First-principles data

DFT (PBE) predicts that W3Pt2Si4 (space group C2/m, No. 12) (remark: doubtful: it includes the strain energy of another functional's geometry) has a formation energy of 0.0 eV atom⁻¹.
r2SCAN meta-GGA predicts that Sc3Ga2Al3N8 (space group Cm, No. 8) has a formation energy of -1.4 eV atom⁻¹.
DFT-LDA gives SnCdO2 (space group P4mm, No. 99) a formation energy of -1.1 eV atom⁻¹.
r2SCAN+rVV10 gives W4Se5Te3 (space group Cm, No. 8) (remark: doubtful: it includes the strain energy of another functional's geometry) a formation energy of -0.4 eV atom⁻¹.
MS2 predicts that a sheet of FeBr2 has a formation energy of -0.6 eV atom⁻¹.
PW91 predicts that HfZr2TiO8 (space group P-4m2, No. 115) (remark: doubtful: it includes the strain energy of another functional's geometry) has a formation energy of -3.3 eV atom⁻¹.
SevenNet-l3i5 (machine-learned potential) gives PtCoNi6 (space group R-3m, No. 166) a formation energy of 0.1 eV atom⁻¹.
SCAN gives CoPt (space group Pm-3m, No. 221) (remark: doubtful: it includes the strain energy of another functional's geometry) a formation energy of -0.1 eV atom⁻¹. As measured, CoPt (P4/mmm) has a formation enthalpy of -25 kJ/mol (thermochemical compilation).
DFT (PBEsol) predicts that BTaO4 (space group I41/amd) has a formation energy of -2.8 eV atom⁻¹.
DFT (PBE) gives VWCAs (space group R3m, No. 160) a formation energy of -0.2 eV atom⁻¹.
PBE+U predicts that Cr4Cu3O8 (space group P-1, No. 2) has a formation energy of -1.5 eV atom⁻¹.
DFT (PBEsol) predicts that LiAlTi2O6 (space group P4/mmm, No. 123) has a formation energy of -2.5 eV atom⁻¹.